DFT results

PET-MAD-S 1.6 (machine-learned potential) run on BaSI (space group Immm) (remark: without LO-TO splitting) finished: top zone-centre optical mode = 493 cm-1
PET-OMAD-S (machine-learned potential) run on HfVTi2N4 (space group I4/mmm) (remark: not the ground state; without LO-TO splitting) finished: top zone-centre optical mode = 623 cm-1
DFT (PBEsol) run on Zr2N2Te (space group P63/mmc), (0001) biaxial strain, ε = +2% (remark: without LO-TO splitting) finished: top zone-centre optical mode = 599 cm-1
SevenNet-l3i5+D3(BJ) (machine-learned potential) run on AgHgPTe4 (space group Pc) (remark: without LO-TO splitting) finished: top zone-centre optical mode = 313 cm-1
DFT (PBEsol) run on NaZnAsO4 (sodium zinc arsenate) (space group I-4), -1% [100] uniaxial strain (remark: without LO-TO splitting) finished: top zone-centre optical mode = 809 cm-1
DFT (PBEsol) run on Cs4Na2PAs (space group P-6m2) (remark: without LO-TO splitting) finished: top zone-centre optical mode = 160 cm-1
DFT (PBEsol) run on Zr5Cr (space group Cmmm) (remark: doubtful: it relaxed to a cell whose proportions differ from the given one's by over 8%; without LO-TO splitting) finished: top zone-centre optical mode = 211 cm-1
DFT-LDA run on 1T-platinum disulphide, +3% (10-10) biaxial strain, out-of-plane dimension fixed (remark: without LO-TO splitting) finished: top zone-centre optical mode = 322 cm-1; vs lab value: PtS2 (P-3m1): highest zone-centre phonon 343 cm⁻¹ (film, Raman)
r2SCAN meta-GGA run on InGa3Al2As6 (space group P3m1) (remark: without LO-TO splitting) finished: top zone-centre optical mode = 376 cm-1
r2SCAN meta-GGA run on Y4FeRuNi2 (space group I4/mmm), (110) biaxial strain, ε = -1.5% (remark: without LO-TO splitting) finished: top zone-centre optical mode = 226 cm-1
r2SCAN meta-GGA run on SrNbNO2 (space group P4mm) (remark: without LO-TO splitting) finished: top zone-centre optical mode = 830 cm-1
r2SCAN meta-GGA run on BaZrO3 (barium zirconium oxide) (space group I4/mcm), +3% (001) biaxial strain, out-of-plane dimension fixed (remark: without LO-TO splitting) finished: top zone-centre optical mode = 465 cm-1; vs lab value: unstrained BaZrO3 (cubic perovskite, Pm-3m): highest zone-centre phonon 516 cm⁻¹ (single crystal, infrared reflectivity with Kramers-Kronig analysis)
PET-OMat-S (machine-learned potential) run on MgTiAgIn (space group P4mm) (remark: without LO-TO splitting) finished: top zone-centre optical mode = 217 cm-1
r2SCAN meta-GGA run on Mg2SnPbPAs3 (space group P1) (remark: without LO-TO splitting) finished: top zone-centre optical mode = 338 cm-1
r2SCAN meta-GGA run on TiNbAu (space group P4/nmm), +0.8% [100] uniaxial strain (remark: without LO-TO splitting) finished: top zone-centre optical mode = 245 cm-1
PET-OMat-S (machine-learned potential) run on ordered MgSn0.5Si0.5P2 (space group I-4) (remark: without LO-TO splitting) finished: top zone-centre optical mode = 447 cm-1
DFT (PBEsol) run on VRuO4 (space group Cmmm) (remark: without LO-TO splitting) finished: top zone-centre optical mode = 737 cm-1
DFT (PBEsol) run on BeCd2Te3 (space group Cc) (remark: without LO-TO splitting) finished: top zone-centre optical mode = 442 cm-1
DFT (PBEsol) run on Ti4C2AsSe (space group P-6m2) (remark: without LO-TO splitting) finished: top zone-centre optical mode = 604 cm-1
DFT (PBEsol) run on Pb2SnS2Te (space group P-3m1), at a pressure of 4 GPa (remark: without LO-TO splitting) finished: top zone-centre optical mode = 233 cm-1
r2SCAN meta-GGA run on Fe2RuAl3 (space group P4/mmm) (remark: doubtful: it relaxed to a cell whose proportions differ from the given one's by over 8%; without LO-TO splitting) finished: top zone-centre optical mode = 392 cm-1
HSE06 hybrid DFT run on LaRhAs (space group I41md) (remark: without LO-TO splitting) finished: top zone-centre optical mode = 246 cm-1
PET-MAD-S 1.6 (machine-learned potential) run on Ti6Si2C (space group P4/mmm) (remark: without LO-TO splitting) finished: top zone-centre optical mode = 771 cm-1
DFT (PBEsol) run on Co2ZnSi2 (space group P4/mbm) (remark: without LO-TO splitting) finished: top zone-centre optical mode = 443 cm-1